Computed values

1. LaRu2Si2N (space group I4/mmm), -3% uniaxial strain along [110]: r²SCAN cell length a 4.049 angstrom, unit-cell parameter c 11.59 angstrom, calculated density 7.189 g/cm^3, mean NN distance 2.117 angstrom, shortest Si nearest-neighbour distance 1.740 angstrom, longest Si bond length in the first coordination shell 1.740 angstrom
2. InAl2P3 (space group Imm2), under 1 GPa: PET-OMAD-S (machine-learned potential) lattice thermal conductivity (κxx + κyy + κzz)/3 at 300 K 26.66 W m-1 K-1, directionally averaged lattice thermal conductivity at 300 K without isotope scattering 26.71 W m-1 K-1
3. FeCu2Ga4 (space group I4/mmm), -2% (100) biaxial strain: HSE06 (remark: without LO-TO splitting) highest optical phonon frequency at Γ 320 cm^-1
4. magnesium sulphide (space group P4_2/mnm), +1% (110) biaxial strain: PBEsol (remark: without LO-TO splitting) highest optical phonon frequency at Γ 358 cm^-1; vs experiment: unstrained MgS (Fm-3m): highest zone-centre phonon = 240 cm⁻¹ (infrared spectroscopy)
5. Ga5N2As2Sb (space group R3m): PBEsol (remark: without LO-TO splitting) highest optical phonon frequency at Γ 583 cm^-1
6. TiCoAl2 (space group P4/mmm): PBEsol elastic Debye temperature θD 593.4 K
7. Hf3ZrMo6Cr2 (space group R3m): r²SCAN near-Fermi-level density of states (DOS, window half-width ≈ 0.4 eV) 0.592 states/eV per atom
8. Co2NiGe2 (space group R3m), uniaxial [11-20] strain of +1.6%: SevenNet-l3i5 (machine-learned potential) strain energy 0.611 meV atom⁻¹, axial stress under uniaxial loading (tensile positive) 1.011 GPa
9. Sr3FeNb2O9 (space group P-3m1): PBEsol atomic volume 12.7 Å³ per atom
10. MgZn2SSe2 (space group Imm2): r²SCAN atomic volume 22.7 Å³ per atom
11. MoNi2Ru (space group P4/mmm): r²SCAN (remark: doubtful) ρph(300 K) in the ab plane 23.34 μΩ·cm, 300 K lattice-scattering resistivity along c 32.09 μΩ·cm, electron-phonon coupling strength λ 0.883, conduction-electron mean free path at 300 K 2.392 nm
12. SrAgP (space group P6_3/mmc), in the BaAgP lattice: r²SCAN mean NN distance 2.876 angstrom, mean bond length between the Sr site and its 12 nearest neighbours 3.429 angstrom
13. molybdenum trichloride (space group R-3c): LDA (remark: without LO-TO splitting) highest optical phonon frequency at Γ 367 cm^-1
14. Si2CN4 (space group Aea2), uniaxial [100] strain of +1.2%: GFN1-xTB (tight binding) (remark: without LO-TO splitting) highest optical phonon frequency at Γ 2264 cm^-1
15. Cs2AsF5 (space group I4mm): LDA modulus of rigidity (Hill average) 7.89 GPa, E_Hill 21.18 GPa, C11 31.13 GPa, C12 15.51 GPa, C13 18.68 GPa
16. Hf3NbCN3 (space group Amm2): r2SCAN+D3(BJ)-ATM near-Fermi-level density of states (DOS, window half-width ≈ 0.2 eV) 0.302 states/eV per atom